Ba₄InN₂ (C2/m) / r²SCAN+rVV10 / ΔEf -0.58 eV per atom
MgZnSi₂As₄ (I4̄) / r²SCAN+rVV10 / magnetic moment per atom 0.00 μB per atom
Ti₃TaNi₁₂ (P6̄m2) / DFT (r2SCAN) / root-mean-square band velocity at EF 2.81 10⁵ m/s / plasma frequency along the a axis 1.81 eV / plasma frequency for light polarized along b 1.81 eV / ωp (E ∥ c) 2.64 eV
ZnSi₇AsP (R3m) / hybrid DFT (HSE06) / calculated VBM–CBM gap 0.00 eV
ScInSe₂ (R3̄m) / the study of doping limits (r²SCAN+rVV10, against HSE06's band edges) / p-type dopability limit above the valence band edge -1.07 eV / n-type doping limit (E_CBM − EF) 0.82 eV
Ag₂Hg₄Cd₂In₂TeS₉ (C2) / r²SCAN+rVV10 / ρ 6.10 g cm⁻³ / ΔE vs. competing phases 31 meV per atom / E_coh 2.82 eV per atom
Ag₃BiCl₆ (R3̄) / hybrid DFT (HSE06) / calculated VBM–CBM gap 3.71 eV
Ba₂CuO₃ (Immm) / r²SCAN+rVV10 / maximum local magnetic moment 0.41 Bohr magnetons / volume magnetization μ0M 0.00 T / magnetic energy difference ΔE = E_other − EFM (lowest-energy other order) -51 meV per magnetic atom
titanium(III) oxide (Immm) / DFT (r2SCAN) / magnetic moment per atom 0.00 μB per atom
Ba₃O(TeO₃)₂ (P1̄) / DFT (r2SCAN) / G 16 GPa / Young modulus 42 GPa
WPt (Pmmn) / DFT (r2SCAN) / ρ 20.35 g cm⁻³ / E_coh 6.95 eV per atom / DOS(EF) 0.733 per eV per atom
antifluorite lithium oxide, gap: HSE06, wavelength: 589, thickness: 500 / r²SCAN with independent particles and HSE06's gap / polarization anisotropy of the absorption onset 0.00 eV / optical absorption coefficient α at 589 nm 0.00 per μm / maximum theoretical power conversion efficiency (PCE) of a solar absorber layer 500 nm thick 0.0 % / high-frequency dielectric constant ε∞ in the independent-particle approximation 2.60 / Abbe value 54.0; vs expt.: electronic permittivity = 2.68 (infrared reflectivity)
Mg₂Ti₂Ru (I4/mmm) / SCAN / maximum local magnetic moment 0.62 Bohr magnetons / volume magnetization μ0M 0.00 T / absolute DOS spin polarization at EF 0.00 % / magnetic energy difference ΔE = E_other − EFM (lowest-energy other order) -18 meV per magnetic atom
(110)-oriented KNbTe₂ surface (Cm) / r²SCAN+rVV10 (remark: may be polar) / γ_surf 0.47 J/m²
(0001)-oriented LiTaO₂ surface (P6₃/mmc) / DFT (r2SCAN) (remark: may be polar) / γ_surf 2.17 J/m²
Zn₃BeSe₄ (I4̄2m) / hybrid DFT (HSE06) / calculated minimum direct energy gap 3.04 eV / calculated fundamental gap including spin–orbit effects 2.90 eV